First-principles data

Crystal; Space group; observed; Method; Remark; Result
Pb3ZrTi2O9; Pmm2; -; DFT-r2SCAN; -; "pressure derivative of the highest mode frequency -6.3 cm-1/GPa; Grueneisen coefficient of the highest-lying vibrational mode -0.61; bulk modulus 71 GPa"
Ni3Y; R-3m; -; DFT-r2SCAN; -; "pressure derivative of the highest mode frequency 4.6 cm-1/GPa; Grueneisen coefficient of the highest-lying vibrational mode 2.19; minimum mode Grüneisen parameter γ_min (ω ≥ 50 cm-1) 0.4; bulk modulus 144 GPa"
NiAs-type CoSe; P6_3/mmc; -; DFT-r2SCAN; -; "pressure derivative of the highest mode frequency 3.8 cm-1/GPa; Grueneisen coefficient of the highest-lying vibrational mode 1.73; minimum mode Grüneisen parameter γ_min (ω ≥ 50 cm-1) 1.4; bulk modulus 98 GPa"
CoPd2; I4/mmm; -; DFT-r2SCAN; -; "pressure derivative of the highest mode frequency 2.9 cm-1/GPa; Grueneisen coefficient of the highest-lying vibrational mode 2.06; minimum mode Grüneisen parameter γ_min (ω ≥ 50 cm-1) 2.06; bulk modulus 174 GPa"
zinc-blende AsGa; -; bulk modulus = 75.4 GPa (zincblende); DFT-r2SCAN; -; "pressure derivative of the highest mode frequency 4.4 cm-1/GPa; Grueneisen coefficient of the highest-lying vibrational mode 1.21; minimum mode Grüneisen parameter γ_min (ω ≥ 50 cm-1) 1.21; bulk modulus 73 GPa"
TaW7; Im-3m; -; DFT-r2SCAN; -; "pressure derivative of the highest mode frequency 1.4 cm-1/GPa; Grueneisen coefficient of the highest-lying vibrational mode 1.93; minimum mode Grüneisen parameter γ_min (ω ≥ 50 cm-1) 0.9; bulk modulus 310 GPa"
corundum-type Mg4Ta2O9; P-3c1; -; DFT-r2SCAN; -; "pressure derivative of the highest mode frequency 3.8 cm-1/GPa; Grueneisen coefficient of the highest-lying vibrational mode 0.75; minimum mode Grüneisen parameter γ_min (ω ≥ 50 cm-1) 0.45; bulk modulus 163 GPa"
Hg2MgS3; Imm2; -; r²SCAN+rVV10; -; "pressure derivative of the highest mode frequency 12.0 cm-1/GPa; Grueneisen coefficient of the highest-lying vibrational mode 2.06; minimum mode Grüneisen parameter γ_min (ω ≥ 50 cm-1) -2.5; bulk modulus 61 GPa"
BaO3Se; P2_1/m; -; DFT-r2SCAN; -; "pressure derivative of the highest mode frequency 4.2 cm-1/GPa; Grueneisen coefficient of the highest-lying vibrational mode 0.26; minimum mode Grüneisen parameter γ_min (ω ≥ 50 cm-1) 0.06; bulk modulus 48 GPa"
Ga5Pd; I4/mcm; -; DFT-r2SCAN; -; "pressure derivative of the highest mode frequency 4.4 cm-1/GPa; Grueneisen coefficient of the highest-lying vibrational mode 1.39; minimum mode Grüneisen parameter γ_min (ω ≥ 50 cm-1) -0.1; bulk modulus 83 GPa"
As2Ca2OSr2; I4/mmm; -; r²SCAN+rVV10; -; "pressure derivative of the highest mode frequency 13.7 cm-1/GPa; Grueneisen coefficient of the highest-lying vibrational mode 2.07; minimum mode Grüneisen parameter γ_min (ω ≥ 50 cm-1) 0.18; bulk modulus 59 GPa"
GaSc; Cmcm; -; DFT-r2SCAN; -; "pressure derivative of the highest mode frequency 5.0 cm-1/GPa; Grueneisen coefficient of the highest-lying vibrational mode 1.69; minimum mode Grüneisen parameter γ_min (ω ≥ 50 cm-1) 0.9; bulk modulus 82 GPa"
Fe5Ni4; I4/mmm; -; DFT-r2SCAN; -; "pressure derivative of the highest mode frequency 2.9 cm-1/GPa; Grueneisen coefficient of the highest-lying vibrational mode 1.87; minimum mode Grüneisen parameter γ_min (ω ≥ 50 cm-1) 1.23; bulk modulus 186 GPa"
BaIn4Ir; Pmma; -; DFT-r2SCAN; -; "pressure derivative of the highest mode frequency 3.9 cm-1/GPa; Grueneisen coefficient of the highest-lying vibrational mode 0.90; minimum mode Grüneisen parameter γ_min (ω ≥ 50 cm-1) 0.9; bulk modulus 54 GPa"
NaCu3Ru4O12; Im-3; -; DFT-r2SCAN; -; "pressure derivative of the highest mode frequency 5.2 cm-1/GPa; Grueneisen coefficient of the highest-lying vibrational mode 2.00; minimum mode Grüneisen parameter γ_min (ω ≥ 50 cm-1) -1.37; bulk modulus 237 GPa"
wurtzite ZnS; P63mc; bulk modulus = 76.4 GPa (single crystal); DFT-r2SCAN; -; "pressure derivative of the highest mode frequency 6.0 cm-1/GPa; Grueneisen coefficient of the highest-lying vibrational mode 1.39; minimum mode Grüneisen parameter γ_min (ω ≥ 50 cm-1) -1.1; bulk modulus 78 GPa"
CoMg2Nb2O8; C2/c; -; r²SCAN+U; -; "pressure derivative of the highest mode frequency 3.7 cm-1/GPa; Grueneisen coefficient of the highest-lying vibrational mode 0.65; minimum mode Grüneisen parameter γ_min (ω ≥ 50 cm-1) 0.15; bulk modulus 151 GPa"
As2CaCuO7; P2_1/c; -; DFT-r2SCAN; -; "pressure derivative of the highest mode frequency 6.2 cm-1/GPa; Grueneisen coefficient of the highest-lying vibrational mode 0.53; minimum mode Grüneisen parameter γ_min (ω ≥ 50 cm-1) -0.2; bulk modulus 80 GPa"
Cr2FeSe4; C2/m; -; DFT-r2SCAN; -; "pressure derivative of the highest mode frequency 3.7 cm-1/GPa; Grueneisen coefficient of the highest-lying vibrational mode 0.84; minimum mode Grüneisen parameter γ_min (ω ≥ 50 cm-1) 0.3; bulk modulus 64 GPa"
GeMg2P4Sn; I-4; -; DFT-r2SCAN; -; "pressure derivative of the highest mode frequency 8.3 cm-1/GPa; Grueneisen coefficient of the highest-lying vibrational mode 1.46; minimum mode Grüneisen parameter γ_min (ω ≥ 50 cm-1) -1.3; bulk modulus 67 GPa"
Bi6O12Se; R-3; -; DFT-r2SCAN; -; "pressure derivative of the highest mode frequency 0.4 cm-1/GPa; Grueneisen coefficient of the highest-lying vibrational mode 0.04; minimum mode Grüneisen parameter γ_min (ω ≥ 50 cm-1) -1.39; bulk modulus 72 GPa"
CdTe; P6422; CdTe (zincblende, F-43m): bulk modulus = 42.4 GPa; r²SCAN+rVV10; -; "pressure derivative of the highest mode frequency 6.9 cm-1/GPa; Grueneisen coefficient of the highest-lying vibrational mode 2.00; minimum mode Grüneisen parameter γ_min (ω ≥ 50 cm-1) 1.4; bulk modulus 48 GPa"
Y6NbO12; R-3; -; DFT-r2SCAN; In frozen waves, with the same functional and other k-points, the mode nearest to the one at 82 cm⁻¹ lies at 115, so that frequency is doubtful; "pressure derivative of the highest mode frequency 5.3 cm-1/GPa; Grueneisen coefficient of the highest-lying vibrational mode 1.17; minimum mode Grüneisen parameter γ_min (ω ≥ 50 cm-1) 1.0; bulk modulus 162 GPa"
B3 MgS; -; MgS (Fm-3m): bulk modulus = 78.9 GPa (powder, high-pressure equation of state); DFT-r2SCAN; -; "pressure derivative of the highest mode frequency 8.8 cm-1/GPa; Grueneisen coefficient of the highest-lying vibrational mode 1.57; minimum mode Grüneisen parameter γ_min (ω ≥ 50 cm-1) 1.57; bulk modulus 60 GPa"